Calculated properties

PBE+D3 predicts that a neutral S vacancy (site 5 of 5) in monoclinic Sn4S5Se3 in Pm (24-atom cell, from the pure elements) has a ΔEf of 1.52 eV.
PBE+D3(BJ) predicts that monoclinic Bi4AsTeSe3Br in Cm has a cell volume per atom of 29.5 Å³ per atom.
PBE+D3 predicts that cubic Li4ZnCdCl8 in F-43m has an incompressibility of 34 GPa.
DFT (PBE) gives the (10-10) rhombohedral Hf2CO surface in R-3m (5.6 Å film) a surface energy σ of 2.42 J m-2.
DFT (r2SCAN) predicts that orthorhombic RuCo2NiSi8 in Pmmm has a D(E) averaged from about 0.4 eV below to about 0.4 eV above EF of 0.305 states/eV per atom.
r2SCAN+SOC gives Pb substituting for Sc (site 1 of 2) in Sc3AlN4 in R-3m (1 in 12) (remark: doubtful: it includes the strain energy of another functional's geometry) a substitution energy E_sub of 8.24 eV.
DFT-LDA predicts that a neutral O vacancy in cubic TiO2 in Fd-3m (24-atom cell, O-rich) (remark: doubtful: it includes the strain energy of another functional's geometry) has a ΔEf of 6.74 eV.
DFT (PBEsol) predicts that the (11-20) rhombohedral ZnSnSb2 surface in R3m (6.7 Å film) has an E_vac − EF of 4.87 eV.
r2SCANh predicts that a neutral Mg vacancy in tetragonal MgZnO2 in P-4m2 (32-atom cell) has a theoretical widest band gap in the vicinity of the Fermi level of 2.697 eV, a theoretical HOMO-LUMO gap of 0.000 eV, a cell spin magnetic moment of 2 μB and a maximum spin magnetic moment on a single atom of 0.321 μB. Measurements on Mg0.5Zn0.5O (alloy) find a band gap of 4.5 eV (film).
DFT (r2SCAN) predicts that the (100) monoclinic HfTi2 surface in C2/m (21.2 Å film) has an E_vac − EF of 3.42 eV.
vdW-DF-cx predicts that rhombohedral LiSbO3 in R-3 has a cell volume per atom of 11.7 Å³ per atom. Experiment gives LiSbO3 (Pnna) a volume of 10.78 Å³/atom (diffraction).
TPSS predicts that a freestanding sheet of Mg4I3Br5 has a VBM depth below vacuum of 6.58 eV.